First-principles data

Zn2SeTe (P3m1) by PBE → formation energy per atom -0.56 eV/atom
HfZr2Al2N5 (No. 166) by PET-MAD-S 1.6 (machine-learned potential) → average volume per atom 10.6 Å3/atom
SrLa (No. 166) by LDA → near-Fermi-level density of states (DOS, window half-width ≈ 0.2 eV) 1.551 states/eV per atom, Fermi-surface average of v_F 2.705 10⁵ m/s, E − E(Cmmm) -30.71 meV per atom
Se (Pm-3m) by PBE+D3(BJ) → average volume per atom 21.7 Å3/atom; vs experiment: Se (P21/c): volume 30.28 Å³/atom (diffraction)
Mg3PSb (No. 25) by PBEsol → mass per unit volume 2.993 g cm⁻³, average nearest-neighbor distance 2.660 Å, lattice parameter along the a axis 4.253 Å, lattice parameter b 4.595 Å, cell length c 6.405 Å, average distance from the Mg site to its first coordination shell 2.876 Å
pyrochlore Y2Hf2O7 (No. 227), uniaxially strained by -1% along [110] by PET-OMat-S (machine-learned potential) → strain energy 1.024 meV per atom, uniaxial tensile stress (negative in compression) -2.510 GPa
anti-Ruddlesden-Popper Sr4Sb2O, using the Sr4Bi2O cell parameters by r2SCAN (remark: without LO-TO splitting) → highest-frequency Γ mode without LO–TO splitting 284 cm^-1
RuZr2N3 (P-3m1) by PBE → near-Fermi-level density of states (DOS, window half-width ≈ 0.2 eV) 0.346 states/eV per atom
Zr3SnO8 (No. 71) by r2SCAN → static ε_r 28.1
In2PAs (R3m) by PBE → formation energy per atom -0.23 eV/atom
Ca2SeTe (No. 166), -1% biaxial strain parallel to (10-10) by PBE → strain energy 1.626 meV per atom, average in-plane normal stress (+ tensile, − compressive) -0.857 GPa
Li2SbBiO6 (R3) by r²SCAN+rVV10 (remark: doubtful) → directional harmonic mean hole mass ⟨1/m_h*⟩⁻¹ 4.244 m0
Sc4InN5 (No. 87), -2.4% biaxial strain parallel to (100) by PBE → theoretical E_g 0.95 eV
Ag2S (No. 63) by PBE+D3 (remark: doubtful: it relaxed to a cell whose proportions differ from the given one's by over 8%) → average volume per atom 19.0 Å3/atom; vs experiment: Ag2S (P21/c): volume 17.97 Å³/atom (diffraction)
Ag5CuSn2 (No. 25) by PBEsol → lattice parameter along the a axis 4.712 Å, lattice parameter b 5.822 Å, cell length c 5.100 Å, mass per unit volume 9.974 g cm⁻³, average nearest-neighbor distance 2.865 Å, minimum first-shell distance around Sn 2.868 Å
NbP2 (No. 139) by MACE-MPA-0 (machine-learned potential) → B_0 223 GPa